First-principles data

With DFT-HSE06, we obtain for paramontroseite VO2 (Pnma) (+2% uniaxial strain along [001], other dimensions held) a highest spin magnetic moment among all atomic sites of 0.820 μB.
With DFT-HSE06, we obtain for hexagonal TiMoS₂Te₂ (P-6m2, hexagonal) a highest spin magnetic moment among all atomic sites of 0.078 μB.
Experiment gives NiWO4 (P2/c) an ordered moment of 2.25 μB (single crystal, for Ni, single-crystal neutron diffraction). Calculations on wolframite nickel tungsten oxide with B1WC yield a highest spin magnetic moment among all atomic sites of 1.686 μB.
Calculations on orthorhombic CsUAgS₃ (Cmcm, orthorhombic) with DFT-r2SCAN yield a highest spin magnetic moment among all atomic sites of 2.064 μB.
With PBEsol+SOC, we obtain for orthorhombic osmium(IV) chloride (Cmmm, orthorhombic) a highest spin magnetic moment among all atomic sites of 1.125 μB and a maximum on-site orbital magnetic moment (absolute value) of 0.150 μB.
Experimentally, Mn2N (ξ-Fe2N type, Pbcn) has an ordered moment of 1.4 μB (for Mn, 230 K, neutron diffraction). With AM05, we obtain for Mn2N (P-31m) (spins up-up-down) a highest spin magnetic moment among all atomic sites of 1.528 μB.
With mBJ, we obtain for monoclinic CuGeF₄ (C2/c, monoclinic) a highest spin magnetic moment among all atomic sites of 0.858 μB.
Calculations on FeAlO4 (I41md) with DFT-HSE06 yield a highest spin magnetic moment among all atomic sites of 2.546 μB.
With DFT-r2SCAN, we obtain for rhombohedral MgLa₂VO₆ (R-3, rhombohedral) a highest spin magnetic moment among all atomic sites of 0.941 μB.
With optPBE-vdW, we obtain for Na2OsCl6 (R-3) (-1.5% biaxial strain in the (0001) plane, other dimensions held) a highest spin magnetic moment among all atomic sites of 1.447 μB, a strain energy E_s of 2.708 meV/atom and an average in-plane stress (σ_xx + σ_yy)/2 (tensile > 0) of -0.828 GPa.
Calculations on tetragonal Ag₂CoI₄ (P-42m, tetragonal) (parallel spin alignment) with DFT-HSE06 yield a highest spin magnetic moment among all atomic sites of 2.618 μB.
With PBEsol+U, we obtain for trigonal CsCrSO₆ (P312, trigonal) (parallel spin alignment) a highest spin magnetic moment among all atomic sites of 1.130 μB.